hexagonal SnAgN in P6$_3$mc, #186
functional: DFT (LDA)
atomic volume: 16 A^3/atom

Li2HgSn in F-43m
functional: DFT-PBEsol
formation energy: -0.4 eV/atom

cubic Rb$_2$SiF$_6$ in Fm$\bar{3}$m, #225, +0.5% [111] uniaxial strain
functional: PET-MAD-S 1.6 (machine-learned potential)
strain energy: 0.034 meV per atom
longitudinal stress in uniaxial tension (+) or compression (−): 0.139 GPa

monoclinic V$_3$HfO$_8$ in Pm, #6
functional: PET-OMat-S (machine-learned potential)
lowest ω$_{opt}$(Γ) (< 0 if imaginary): 29.26 1/cm

rocksalt MgO
functional: DFT-PBEsol
atomic volume: 9 A^3/atom
experimental value: volume 9.34 Å³/atom (300 K, diffraction)

Hf2NiGa8 in P4/mmm
functional: DFT-PBE
maximum local spin moment: 0.000 μ_B

ZrTiN2 in C2/m
functional: DFT-PBE
atomic volume: 11 A^3/atom

Co2PtAl in Pmmm, -0.8% biaxial strain in the (100) plane
functional: MACE-MPA-0 (machine-learned potential)
atomic volume: 13 A^3/atom

L10 MnNi in P4/mmm, #123
functional: r2SCAN+rVV10
DOS within ~0.2 eV of E$_F$: 0.479 states/eV per atom
average electron speed at the Fermi level: 4.452 10⁵ m/s
degree of spin polarisation around E$_F$: -33.41 %
maximum local spin moment: 3.835 μ_B

orthorhombic Cd$_4$PTe$_2$Br in Pmm2, #25
functional: PET-MAD-S 1.6 (machine-learned potential)
formation energy: -0.5 eV/atom

SnSSe, two-dimensional structure
functional: r2SCAN+rVV10
remark: doubtful
ionization potential (IP): 6.6 eV

orthorhombic TiSrO$_3$ in Amm2, #38
functional: DFT-PBEsol
D$_{calc}$: 5.144 g/cm³
average nearest-neighbor distance: 2.068 Å
length of lattice vector a: 3.893 Å
length of lattice vector b: 5.514 Å
c: 5.519 Å
minimum distance from Ti to any other atom: 1.901 Å
experimental value: TiSrO3 (isometric, Pm-3m): density 5.13 g/cm³ (single crystal)

orthorhombic Cd$_3$PSb in Pmm2, #25, (001) in-plane biaxial strain of -0.5%
functional: DFT-PBEsol
DOS within ~0.2 eV of E$_F$: 0.184 states/eV per atom
strain energy: 0.404 meV per atom
average of the two in-plane principal stresses (tension taken as positive): -0.370 GPa

hexagonal CuKO in P6$_3$/mmc, #194
functional: DFT-PBEsol
formation energy: -0.6 eV/atom

1T-HfSe$_2$ in P$\bar{3}$m1, #164
functional: GW (G₀W₀@PBE)
calculated minimum direct energy gap: 2.225 eV
experimental value: smallest direct gap 2.02 eV (1T, reflectivity)

monoclinic WTaSe$_4$ in C2/m, #12, (100) in-plane biaxial strain of +3%
functional: DFT (LDA)
remark: doubtful
DOS within ~0.4 eV of E$_F$: 0.458 states/eV per atom

hexagonal SnCs$_2$PCl in P$\bar{6}$m2, #187
functional: DFT (LDA)
remark: doubtful: it includes the strain energy of another functional's geometry
formation energy: -0.8 eV/atom

rhombohedral AgScF$_4$ in R$\bar{3}$m, #166
functional: PET-MAD-S 1.6+D3(BJ) (machine-learned potential)
arithmetic mean of the Voigt and Reuss shear moduli: 28.38 GPa
E$_{VRH}$: 76.95 GPa
elastic constant C$_{11}$: 134.9 GPa
elastic constant C$_{12}$: 83.65 GPa
elastic constant C$_{13}$: 62.20 GPa
elastic constant C$_{33}$: 120.2 GPa

cubic Cr$_4$InAuSe$_8$ in F$\bar{4}$3m, #216
functional: DFT-r2SCAN
calculated E$_g$: 0.0 eV

Ta4Ti3C7 in Cm, -2% biaxial strain in the (001) plane
functional: SevenNet-0 (machine-learned potential)
atomic volume: 11 A^3/atom

orthorhombic Ag$_2$Sr in Imma, #74, (001) in-plane biaxial strain of +3%, no out-of-plane cell relaxation
functional: DFT-PBE
calculated E$_g$: 0.0 eV

SnGeBi$_4$S$_8$, two-dimensional structure
functional: DFT-PBEsol
ionization potential (IP): 5.8 eV

hexagonal Si$_3$Sb$_4$ in P6$_3$/m, #176, +1.5% [1$\bar{1}$00] uniaxial strain
functional: PET-OMAD-S (machine-learned potential)
atomic volume: 31 A^3/atom

tetragonal ZrC$_2$ in I4$_1$/amd, #141, at the lattice parameters of ZrO$_2$
functional: DFT (LDA)
DOS within ~0.2 eV of E$_F$: 0.469 states/eV per atom

B1 AlN
functional: DFT-HSE06
calculated minimum direct energy gap: 7.366 eV
experimental value: AlN (F-43m): smallest direct gap 5.93 eV (film, spectroscopic ellipsometry)

rhombohedral NbVCO in R3m, #160
functional: DFT (LDA)
formation energy: -1.4 eV/atom

tetragonal SnSi$_9$ in I$\bar{4}$m2, #119
functional: DFT-PBEsol
lowest ω$_{opt}$(Γ) (< 0 if imaginary): 68.46 1/cm

trigonal SnZrS$_4$ in P$\bar{3}$m1, #164, at the lattice parameters of VSnS$_4$
functional: DFT-PBE
calculated E$_g$: 0.2 eV

orthorhombic ZrHfSi$_2$O$_8$ in C222, #21, at the lattice parameters of HfZrTi$_2$O$_8$
functional: DFT-PBE
calculated minimum direct energy gap: 3.460 eV

PbSi11 in P3m1
functional: DFT-r2SCAN
atomic volume: 21 A^3/atom

orthorhombic AlInPAs in Pmm2, #25
functional: DFT-PBEsol
D$_{calc}$: 4.287 g/cm³
average nearest-neighbor distance: 2.450 Å
length of lattice vector a: 4.065 Å
length of lattice vector b: 4.091 Å
c: 5.771 Å
mean distance d$_{avg}$ of the 4 nearest atoms from the Al site: 2.429 Å

trigonal CrHfC in P3m1, #156
functional: DFT (LDA)
net magnetization: 0.0 μB per atom